{"compound": "NbWCr2N2", "space_group": "P4/nmm", "method": "DFT-PBE", "cell volume per atom [Å³ per atom]": 11.0}
{"compound": "ZrMo2O8", "space_group": "P-3m1", "system": "-1.5% biaxial strain parallel to (0001)", "method": "PET-OMat-S+D3(BJ) (machine-learned potential)", "cell volume per atom [Å³ per atom]": 16.6, "observed": "unstrained ZrMo2O8 (C2/c): volume 13.00 Å³/atom (diffraction)"}